Task: estimate the GGA-PBE result for TiWO5 in No. 31 (under +6.75% shear between [010] and [001]).
Answer: ΔE vs. the undeformed cell 10.38 meV atom⁻¹ and shearing stress 3.611 GPa

Task: estimate the GGA-PBE result for TlGaBi2 in No. 156 (in the unit cell of InGaBi2) (remark: doubtful).
Answer: average band velocity magnitude at E_F 3.352 10⁵ m/s

Q: What does DFT-LDA give for Zn2SbBr in No. 156?
A: The mean atomic volume is 27.1 Å3/atom.

Task: estimate the DFT-LDA result for TaNbN2 in No. 187 (in the unit cell of TaNbC2) (remark: doubtful).
Answer: DOS near E_F (about ±0.2 eV) 0.101 states/eV per atom

Q: What does CHGNet 0.3.0+D3(BJ) (machine-learned potential) give for LaYTaNbO8 in No. 3?
A: The mean atomic volume is 13.1 Å3/atom.

Task: estimate the PBE+D3(BJ) result for Sn2SSe3 in No. 156.
Answer: density 5.937 g/cm³, average distance from each atom to its closest neighbor 2.752 Å, a 3.771 Å, lattice parameter c 11.50 Å and mean bond length between the Sn site and its 6 nearest neighbours 2.767 Å

Task: estimate the GGA-PBEsol result for KInTe2 in No. 140 (remark: doubtful).
Answer: ε(0) 12.2

Q: What does vdW-DF2 give for Y2Ta2O9 in No. 12?
A: The mean atomic volume is 14.6 Å3/atom.

Task: estimate the GGA-PBE result for GeTi3O8 in No. 5.
Answer: mean atomic volume 23.9 Å3/atom

Task: estimate the GW (G₀W₀@PBE) result for half-Heusler titanium cobalt antimonide.
Answer: calculated band-gap energy 1.42 eV

Task: estimate the GGA-PBEsol result for La5Si5I3 in C2/m (-2% biaxial strain in the (001) plane).
Answer: a 23.36 Å, cell length b 4.114 Å, lattice parameter c 15.93 Å, density 5.620 g/cm³, average distance from each atom to its closest neighbor 2.838 Å and min. Si–1NN distance 2.352 Å

Task: estimate the PET-MAD-S 1.6 (machine-learned potential) result for Na4Hg2SbAs in Amm2 (remark: without LO-TO splitting).
Answer: highest-frequency Γ mode without LO–TO splitting 198 cm^-1

Q: What does r²SCAN give for AlGa4As5 in I-4?
A: The formation energy is -0.49 eV atom⁻¹.

Q: What does GGA-PBE give for a 2D form of TiGeS2Se2 (in the unit cell of SnGeS2Se2)?
A: The calculated band-gap energy is 0.00 eV.

Task: estimate the GGA-PBE result for Pr2Pd2NiGe5 in Ibam.
Answer: mean atomic volume 19.0 Å3/atom

Q: What does optB88-vdW give for cubic rhenium trioxide in No. 221 (pressure: 5 GPa) (remark: doubtful)?
A: The DOS near E_F (about ±0.2 eV) is 0.216 states/eV per atom.

Task: estimate the GGA-PBEsol result for TiIr3Al8 in No. 65.
Answer: density 6.644 g/cm³, average distance from each atom to its closest neighbor 2.567 Å, a 5.490 Å, cell length b 8.749 Å, lattice parameter c 8.744 Å and mean bond length between the Ir site and its 10 nearest neighbours 2.611 Å

Q: What does r²SCAN give for PtVGeSi in No. 6?
A: The calculated band-gap energy is 0.00 eV.

Task: estimate the rev-vdW-DF2 result for a 2D form of SnSSe (+1.5% in-plane uniaxial strain perpendicular to the shortest lattice vector).
Answer: ionization potential 6.32 eV

Task: estimate the HSEsol result for a 2D form of gallium telluride.
Answer: ionization potential 5.80 eV

Task: estimate the PET-OMAD-S+D3(BJ) (machine-learned potential) result for AgAlSSe in No. 160 ((0001) biaxial strain, ε = +1.5%).
Answer: mean atomic volume 22.4 Å3/atom

Task: estimate the GFN1-xTB (tight binding) result for 4H-silicon carbide in No. 186 (uniaxial strain ∥ [11-20]: +2%).
Answer: mean atomic volume 11.4 Å3/atom
Measurements on unstrained SiC (24-layer polytype, R3m) find a volume of 10.37 Å³/atom (diffraction).

Q: What does GGA-PBEsol give for InGa3Al2P6 in No. 115 ((110) biaxial strain, ε = -3%) (remark: doubtful)?
A: The ε(0) is 12.1.

Q: What does PBE+D3(BJ) give for Mg4CdTe5 in No. 160?
A: The mean atomic volume is 33.9 Å3/atom.

Task: estimate the r²SCAN result for Ta2NbSi6 in C222 (+3% biaxial strain in the (001) plane, other dimensions held).
Answer: DOS near E_F (about ±0.2 eV) 0.327 states/eV per atom, ΔE vs. the undeformed cell 33.73 meV atom⁻¹ and avg. in-plane stress (+ = tension) 11.62 GPa

Q: What does GGA-PBE give for tetragonal zirconium oxysulfide in No. 129 ((001) biaxial strain, ε_∥ = +2%, ε_⊥ = 0) (remark: without LO-TO splitting)?
A: The highest-frequency Γ mode without LO–TO splitting is 518 cm^-1.

Task: estimate the HSE result for lead titanate in No. 99 ((100) biaxial strain, ε = +3.6%).
Answer: calculated minimum vertical band gap 3.484 eV

Q: What does GGA-PBEsol give for PdCo2Pt3Ni2 in No. 99?
A: The density is 14.94 g/cm³, the average distance from each atom to its closest neighbor is 2.605 Å, the a is 2.663 Å, the lattice parameter c is 14.53 Å and the mean bond length between the Pd site and its 12 nearest neighbours is 2.629 Å.

Q: What does PBE+D4 give for Ga4Al3N4Sb3 in No. 8?
A: The mean atomic volume is 16.6 Å3/atom.

Task: estimate the PET-OMAD-S (machine-learned potential) result for GaIn3N4 in No. 6.
Answer: mean atomic volume 14.4 Å3/atom

Q: What does GGA-PBE give for spinel cadmium chromite in No. 227 (↑↓↑↓ spin stacking of (001) planes)?
A: The maximum site-projected spin moment is 3.024 μ_B.

Q: What does GGA-PBEsol give for PbZnSe2 in No. 166 (in the unit cell of PbZnS2)?
A: The average distance from each atom to its closest neighbor is 2.654 Å and the mean bond length between the Se site and its 3 nearest neighbours is 2.571 Å.